Calculations on the lithium bismuth vanadium oxide LiBiV2O7 [C2] (uniaxially strained by +1.6% along [001], zero transverse strain) with PBEsol yield a mean nearest-neighbour distance of 1.791 Å, a shortest Bi–X distance (X in the first shell) of 2.221 Å and a longest Bi–neighbour distance in the first coordination sphere of 2.470 Å.

Calculations on the indium gallium nitride InGaN2 [P3m1] (-0.5% uniaxial deformation along [11-20]) with PBEsol yield a strain-induced change in total energy of 0.215 meV/atom and a stress along the uniaxial loading direction (positive for tension) of -0.982 GPa.

With HSE06, we obtain for a two-dimensional crystal of lanthanum tritelluride a calculated bandgap energy of 0.00 eV.

With PBE+D3(BJ), we obtain for HgZnPI [P3m1] a formation energy of -0.25 eV per atom.

Calculations on MgZrF6 [Fm-3m] (at 5 GPa) with SevenNet-0+D3(BJ) (machine-learned potential) yield a cell volume per atom of 15.5 Å^3/atom.

With PBE+U, we obtain for the barium gold vanadium oxide Ba4AuVO6 [Cmcm] a magnetic moment per atom of 0.17 μB/atom.

Calculations on hafnium(IV) sulfide [Pa-3] with PBE yield a calculated minimum direct band gap of 0.649 eV.

Measurements on AlRu (Pm-3m) find a Poisson's ratio of 0.28 (polycrystal, experimental column of Table 8). With PBE, we obtain for B2 AlRu [Pm-3m] an elastic stiffness constant C44 of 125.4 GPa, an isotropic Poisson ratio (VRH) of 0.278, a polycrystalline longitudinal elastic wave velocity vl of 6.678 km/s, a transverse elastic wave velocity in the polycrystal of 3.705 km/s and an elastic Debye temperature θD of 515.3 K.

Calculations on Hf4Ti3C3N4 [I4mm] with PBE yield a cell volume per atom of 11.3 Å^3/atom.

Calculations on the lithium palladium selenide Li2PdSe2 [Immm] with PBE yield a cell volume per atom of 21.6 Å^3/atom.

Calculations on the tantalum niobium phosphide TaNbP2 [Pmmn] with r2SCAN+rVV10 yield a density of states within about 0.2 eV of the Fermi energy of 0.565 states/eV per atom.

Calculations on Sn3SiO8 [C2/m] with HSE06 yield a calculated minimum direct band gap of 3.167 eV.

With r2SCAN, we obtain for SnZnPF [P4/mmm] (remark: without LO-TO splitting) a maximum zone-center phonon frequency (no LO-TO splitting) of 373 1/cm.

With PBE, we obtain for a two-dimensional crystal of molybdenum(IV) oxide (remark: without LO-TO splitting) a maximum zone-center phonon frequency (no LO-TO splitting) of 713 1/cm.

Calculations on the indium scandium aluminum nitride InSc2AlN4 [P-4m2] with MACE-MPA-0 (machine-learned potential) (remark: without LO-TO splitting) yield a maximum zone-center phonon frequency (no LO-TO splitting) of 658 1/cm.

With PET-OMAD-S (machine-learned potential), we obtain for a two-dimensional crystal of gallium monoselenide (+0.5% uniaxial strain along the shortest lattice vector) a strain-induced change in total energy of 0.138 meV/atom and a uniaxial stress as force per unit width (positive for tension) of 0.306 N/m.

With PET-OMat-S (machine-learned potential), we obtain for CsGa7 intermetallic [R-3m] (+1% uniaxial deformation along [0001]) a strain-induced change in total energy of 0.522 meV/atom and a stress along the uniaxial loading direction (positive for tension) of 0.653 GPa.

Calculations on Hf3Nb3Al2C4 [P-3m1] (-1.5% uniaxial strain along [0001]) with revPBE yield a density of states within about 0.4 eV of the Fermi energy of 0.321 states/eV per atom.

With SCAN, we obtain for Ti4PdPt3Sn4 intermetallic [P-43m] a directional harmonic mean hole mass ⟨1/mh*⟩⁻¹ of 0.723 mₑ.

When MgGeN2 (Pna21) is measured, the band gap is 4.28 eV (film, optical transmittance). Calculations on magnesium germanium nitride [P3m1] with HSE06 yield a calculated bandgap energy of 1.24 eV.

Calculations on layered Li2MnO3 [C2/m] with vdW-DF (remark: doubtful) yield an electron effective mass of 3.67 mₑ.

With RPBE, we obtain for the chromium tungsten molybdenum oxide CrWMoO9 [P2/m] (remark: doubtful: it includes the strain energy of another functional's geometry) a formation energy of -1.54 eV per atom.

Measurements on Ga4InN5 (alloy, P63mc) find a band gap of 2.58 eV (film, 51 nm, band-edge photoluminescence peak). With PBEsol, we obtain for the gallium indium nitride Ga4InN5 [R-3m] a calculated minimum direct band gap of 0.878 eV.

Calculations on Mg2ZrGeO6 [R3] with PBE (remark: doubtful) yield a directional harmonic mean hole mass ⟨1/mh*⟩⁻¹ of 1.721 mₑ.